First-principles data

| crystal | symmetry | experiment | theory | remark | result |
|---|---|---|---|---|---|
| Ba2MgB6O12 | R-3 | optical gap 6.97 eV (single crystal, UV transmission cut-off) | DFT-HSE06 | - | calculated least direct gap 7.56 eV; calculated band gap with spin-orbit coupling 7.19 eV |
| VMo<sub>2</sub> | Cmcm, no. 63 | - | DFT-r2SCAN | - | colour CIELAB (L*) 82; colour CIELAB (a*) -1; colour CIELAB (b*) 2; colour CIELAB (C*) 2 |
| La3Zn3Al2 | Cmcm | - | DFT-r2SCAN | - | width of hyperbolic range 0.00 eV; mean interband ε2 from 800 to 2500 nm 42 |
| MoCr<sub>3</sub>Rh<sub>4</sub> | I4/mmm, no. 139 | - | DFT-r2SCAN | - | field gradient Vzz (Rh) 2.48 ×10²¹ V/m²; field gradient's asymmetry (Rh) 0.14 |
| Ti<sub>4</sub>VNi<sub>3</sub> | P4/mmm, no. 123 | - | DFT-r2SCAN | - | calculated band gap 0.0 eV |
| Ti<sub>3</sub>Pd<sub>12</sub>Zn | P4/mmm, no. 123 | - | DFT-r2SCAN | - | wavelength (dip in reflectance) 490 nm; reflectance (dip in reflectance) 58 % |
| Mg<sub>5</sub>NbRh<sub>6</sub> | Cmmm, no. 65 | - | DFT-r2SCAN | - | unscreened plasma energy of free electrons 4.88 eV; least unscreened plasma energy over polarisations 4.60 eV; lowest plasmon 14.92 eV; sunlight absorbed by an opaque piece 40 %; daylight through a 10 nm film 22 %; width of hyperbolic range 0.00 eV |
| CsTbCdTe3 | Cmcm | - | r2SCAN+rVV10 | 4f levels left out | gap slope with pressure -101 meV/GPa; calculated gap slope with log volume 2.10 eV; calculated least direct gap slope with log volume 1.02 eV; hydrostatic bulk modulus 20.8 GPa |
| Fr<sub>2</sub>RbYbCl<sub>6</sub> | Fm-3m, no. 225 | - | r2SCAN+rVV10 | - | site moments (Yb) 0.90 μB |
| Cs<sub>2</sub>LiF<sub>3</sub> | C2/m, no. 12 | - | r2SCAN shifted to the HSE06 gap | - | refractive index at long wavelengths 1.51; electronic permittivity 2.28; refractive index at 589 nm 1.52; birefringence at long wavelengths 0.006; birefringence at 589 nm 0.006; Abbe number 80 |
| Cu<sub>2</sub>ZnSiTeSe<sub>3</sub> | Cm, no. 8 | - | DFT-r2SCAN | - | electron density of states mass 0.13 m_e; effective density of conduction states at 300 K 1.2e+18 per cm³; distance to the next conduction band 0.94 eV; hole mass 0.52 m_e; hole density of states mass 0.95 m_e; effective density of valence states at 300 K 2.3e+19 per cm³ |
| AgPdO2 | C2/m | - | DFT-r2SCAN | - | shear modulus 27.7 GPa; Young's modulus 74.6 GPa; Poisson ratio 0.35; density 7.52 g/cm³; hydrostatic bulk modulus 46.2 GPa; universal anisotropy index 10 |
| C<sub>38</sub>H<sub>20</sub>F<sub>12</sub>N<sub>4</sub>O<sub>4</sub>Pd<sub>2</sub> | P-1, no. 2 | - | r2SCAN+rVV10 | - | energy above hull 314 meV/atom; cohesive energy 5.27 eV/atom; density 2.06 g/cm³ |
| BaAg3Ga | Fmm2 | - | DFT-r2SCAN | - | bulk modulus 55 GPa |
| ordered AgTe<sub>0.5</sub>S<sub>1.5</sub> | Cmc2<sub>1</sub>, no. 36 | - | r2SCAN+rVV10 | elastically unstable | elastic constant (C11) 41.8 GPa; elastic constant (C12) 30.7 GPa; elastic constant (C13) 16.7 GPa; elastic constant (C22) 65.9 GPa; elastic constant (C23) 31.9 GPa; elastic constant (C33) 43.2 GPa |
| AgZn2In | Cm | - | DFT-r2SCAN | - | colour CIELAB (L*) 91; colour CIELAB (a*) 0.00; colour CIELAB (b*) -1; colour CIELAB (C*) 1 |